DFT results

Q: What does LDA (VWN) give for a (0001)-cut slab of ruthenium (about 11 Å thick, with Mo for the outermost Ru)?
A: The N(E) within ~0.2 eV of EF is 1.152 states/eV per atom.

Task: estimate the PBE result for the (001) surface of rock-salt HfC in Fm-3m (4.7 Å film).
Answer: surface energy σ 1.84 J/m2
When HfC (phase not stated) is measured, the mean surface energy is 1.825 J/m² (1773 K, multiphase equilibrium).

Task: estimate the PBE result for the W_{Nb} defect in TaNbO5 in Pm (1 in 4).
Answer: a 3.856 Å, unit cell dimension b 3.879 Å, c lattice constant 6.848 Å, avg. dopant–NN distance (6 neighbors) 1.960 Å and change in average atomic volume -0.444 %

Task: estimate the PBEsol result for the neutral F_{i} defect in ordered Ge0.25Si0.75 in C2 (24-atom cell).
Answer: calculated HOMO-LUMO gap 0.000 eV

Task: estimate the HSE06@PBE result for ordered Ge0.1Si0.9 in Cm (remark: doubtful: the k-points may have missed a band edge, or a crossing of bands).
Answer: calculated largest gap near EF 1.239 eV and calculated HOMO-LUMO gap 1.239 eV

Task: estimate the optB88-vdW result for Hf2ZrCN2 in P-3m1.
Answer: N(E) within ~0.2 eV of EF 0.275 states/eV per atom

Q: What does PBE give for Ca4PAsI2(010) in C2/m (10.9 Å film)?
A: The surface energy σ is 0.67 J/m2.

Task: estimate the PBEsol result for titanium(110) in Fm-3m (7.2 Å film).
Answer: E_vac − EF 3.38 eV
In the lab, Ti (P63/mmc) shows a work function of 4.33 eV.